First-principles data

Crystal	Symmetry	Case	experiment	Functional	Total magnetic moment per atom [μB per atom]
tetragonal Ba2RuSnO6	P4/mmm	-1% axial strain in the [100] direction	-	GGA-PBE	0.22
YFe$_{2}$Cu$_{5}$Al$_{5}$	No. 8	-	-	GGA-PBE	0.00
K2Zn2Cr2O7	Pnn2	-	-	PBE+U	0.31
FeSi	No. 12	-	FeSi (phase not stated): saturation moment per atom 0.1 μB (5 K, disordered alloy, per Fe atom, magnetisation measurements)	GGA-PBE	0.54
Fe$_{4}$Co$_{3}$Pd	No. 229	-	-	r2SCAN+rVV10	2.28
CoZnTe$_{2}$	No. 115	+3% (001) biaxial strain	-	GGA-PBEsol	0.00
MnNiAl$_{2}$	No. 123	-	Ni0.5Mn0.5Al (alloy, Pm-3m): saturation moment per atom 0.385 μB (4 K, vibrating sample magnetometry)	GGA-PBEsol	0.25
hexagonal Gd$_{2}$O$_{3}$	No. 164	-	-	LDA+U	2.80
Fe$_{2}$BSb	No. 4	+1.5% (001) biaxial strain	-	GGA-PBE	0.92
TiOF	No. 166	+1% equibiaxial strain in (0001), other strain components zero	-	AM05	0.33
Sr$_{3}$CoIrO$_{6}$	No. 167	+3% (0001) biaxial strain	-	GGA-PBEsol	0.36
FePt2Ni	P2/m	-	-	LDA	1.06
Cr2AlNbSe6	R3, #146	-	-	HSE06	0.40
EuCu$_{5}$Ni$_{4}$Sn$_{4}$	No. 140	-	-	PBE+U	0.53
AuMnP	No. 189	-	-	GGA-PBEsol	1.12
Na$_{2}$CoSe$_{2}$O$_{8}$	No. 15	-	-	r²SCAN	0.00